{"formula": "antifluorite Na2Se", "sg": "Fm-3m", "case": "+2% biaxial strain in the (001) plane", "xc": "GW (G0W0 from PBE)", "calculated minimum direct energy gap [eV]": 3.548}
{"formula": "magnesium oxide MgO", "case": "under biaxial strain of +2% in the (111) plane", "xc": "GW (G0W0 from PBE)", "calculated minimum direct energy gap [eV]": 6.638, "measured": "unstrained MgO (Fm-3m): band gap 7.8 eV"}
{"formula": "orthorhombic InGaBP3", "sg": "Imm2", "xc": "DFT (LDA)", "calculated minimum direct energy gap [eV]": 0.384}
{"formula": "cadmium telluride CdTe", "case": "under 4.5 GPa pressure", "xc": "DFT-PBEsol", "calculated minimum direct energy gap [eV]": 0.910, "measured": "CdTe (F-43m) at ambient pressure: band gap 1.44 eV (298 K)"}
{"formula": "GaAlN2", "sg": "P3m1", "xc": "r²SCAN+D3(BJ)", "calculated minimum direct energy gap [eV]": 3.514}
{"formula": "wurtzite AlN", "sg": "P63mc", "case": "at 1.5 GPa", "xc": "PBE+D3(BJ)", "calculated minimum direct energy gap [eV]": 4.244, "measured": "AlN (2H, P63mc) at ambient pressure: band gap 6.2 eV (direct)"}
{"formula": "cubic CsO4Cl", "sg": "F-43m", "xc": "GW (G0W0 from PBE)", "calculated minimum direct energy gap [eV]": 8.666}
{"formula": "rock-salt PbSe", "case": "under biaxial strain of -0.8% in the (001) plane", "xc": "HSEsol", "calculated minimum direct energy gap [eV]": 0.567, "measured": "unstrained PbSe (rocksalt, Fm-3m): smallest direct gap 0.29 eV (300 K, direct)"}